{"compound": "BaZrF6", "space_group": "Cmme", "method": "HSE06", "computed least direct gap [eV]": 8.78}
{"compound": "K3InBrCl3", "space_group": "#221", "method": "r²SCAN", "density [g/cm³]": 2.65, "energy above competing phases [meV/atom]": 33, "cohesive energy [eV/atom]": 3.11}
{"compound": "CrV2O5", "space_group": "Cc", "method": "r²SCAN", "energy of formation [eV per atom]": -2.6}
{"compound": "LaWN3", "space_group": "C2221", "method": "r²SCAN", "density [g/cm³]": 5.68, "energy above competing phases [meV/atom]": 251, "cohesive energy [eV/atom]": 6.22}
{"compound": "Ba2La2Th2O9", "space_group": "#12", "method": "r²SCAN", "net moment [μB per atom]": 0.0}
{"compound": "NaCl", "method": "HSE06", "volume [Å³ per atom]": 23, "measured": "volume = 21.99 Å³/atom (293 K, diffraction)"}
{"compound": "cubic perovskite SrPdH3", "system": "compare: elements", "method": "PBEsol", "volume in PBEsol [Å³ per atom]": 10.91, "formation energy in PBEsol [eV per atom]": -0.604}
{"compound": "Ac2ThO4Br2", "space_group": "#139", "method": "r2SCAN+rVV10", "energy of formation [eV per atom]": -3.6}
{"compound": "AlB2", "space_group": "#191", "method": "PBE", "shear modulus [GPa]": 115, "Young's modulus [GPa]": 286, "measured": "Young's modulus = 500 GPa (single crystal, platelets, tensile, in platelet plane)"}
{"compound": "ordered Na0.5Li0.5LuO2", "space_group": "#166", "method": "r2SCAN, harmonic", "lowest optical phonon at Γ (negative if imaginary) by r2SCAN [cm⁻¹]": 46, "highest phonon at Γ without the LO shift by r2SCAN [cm⁻¹]": 555, "lowest phonon among the waves that double the cell (negative if imaginary) by r2SCAN [cm⁻¹]": 29, "most imaginary phonon (negative, or 0 if there is none) by r2SCAN [cm⁻¹]": -25, "top of the phonon spectrum by r2SCAN [cm⁻¹]": 577}
{"compound": "Cs3Ag3F13", "space_group": "#1", "method": "r²SCAN", "energy of formation [eV per atom]": -1.8}
{"compound": "NaClO4", "space_group": "#216", "method": "r²SCAN", "volume [Å³ per atom]": 26, "measured": "NaClO4 (Cmcm): volume = 13.58 Å³/atom (diffraction)"}
{"compound": "Eu2Sn", "space_group": "P63/mmc", "method": "r2SCAN+rVV10", "volume [Å³ per atom]": 31}
{"compound": "Cs5U2S4ICl8", "space_group": "#71", "method": "r2SCAN+rVV10", "volume [Å³ per atom]": 34}
{"compound": "ZnFeGaSe4", "space_group": "I-4", "method": "r²SCAN", "volume [Å³ per atom]": 24}
{"compound": "Ba2SrAs2", "space_group": "P-3m1", "method": "PBE", "computed least direct gap [eV]": 0.66}
{"compound": "Ti3Al", "space_group": "#139", "method": "PBE", "energy of formation [eV per atom]": -0.3, "measured": "Ti3Al (P63/mmc): formation enthalpy = -100.4 kJ/mol (300 K)"}
{"compound": "KPtGe2", "space_group": "R-3m", "method": "r2SCAN+rVV10", "volume [Å³ per atom]": 24}
{"compound": "PbMn2O4", "space_group": "#40", "method": "r²SCAN", "density [g/cm³]": 7.25, "energy above competing phases [meV/atom]": 59, "cohesive energy [eV/atom]": 4.74}
{"compound": "NiVO(AsO4)", "space_group": "#15", "method": "r2SCAN+U", "volume [Å³ per atom]": 12}
{"compound": "tetragonal spinel CoV2O4", "method": "r2SCAN+U", "volume [Å³ per atom]": 11}
{"compound": "Au6SBr2", "space_group": "#25", "method": "r2SCAN+rVV10", "net moment [μB per atom]": 0.0}
{"compound": "SrHfO3", "space_group": "#204", "method": "r²SCAN", "net moment [μB per atom]": 0.0}
{"compound": "GdPaO4", "space_group": "I41/amd", "method": "PBE", "density [g/cm³]": 9.40, "energy above competing phases [meV/atom]": -141, "cohesive energy [eV/atom]": 7.52}
{"compound": "MnVO3", "space_group": "Pna21", "method": "r2SCAN+U", "density [g/cm³]": 5.11, "energy above competing phases [meV/atom]": 57}
{"compound": "LiMn(CO3)2", "space_group": "#2", "method": "r2SCAN+U", "swelling with the Li, against the emptied crystal [%]": 2.8, "mean voltage for removing all the Li [V]": 4.52, "mean binding energy of the Li [eV per atom]": 4.52, "energy above rivals with all the Li removed [meV per atom]": 61, "energy above rivals once emptied of Li [meV per atom]": 61}
{"compound": "CaN2", "space_group": "I4/mmm", "method": "r2SCANh", "net moment [μB per atom]": 0.0}
{"compound": "Co2F5", "space_group": "#71", "method": "r2SCAN+U", "density [g/cm³]": 3.98, "energy above competing phases [meV/atom]": 59}
{"compound": "CrNiAs", "space_group": "#189", "method": "PBE", "largest atomic moment [μB]": 2.80, "magnetisation [T]": 0.86, "size of the spin polarisation at Fermi level [%]": 52, "lead of parallel spins over the best other order [meV per magnetic atom]": 32, "measured": "ordered moment = 1.25 μB (powder, for Cr, neutron diffraction), saturation moment per atom = 0.3713 μB (powder, 4.2 K, SQUID magnetometry)"}
{"compound": "Hg2B2O5", "space_group": "#2", "method": "r²SCAN", "energy of formation [eV per atom]": -1.6}
{"compound": "Rb6Cr5S8", "space_group": "#107", "method": "r²SCAN", "density [g/cm³]": 3.25, "energy above competing phases [meV/atom]": 37, "cohesive energy [eV/atom]": 3.47}
{"compound": "CuAu3S2", "space_group": "#12", "method": "r²SCAN", "density [g/cm³]": 8.95, "energy above competing phases [meV/atom]": 100, "cohesive energy [eV/atom]": 3.40}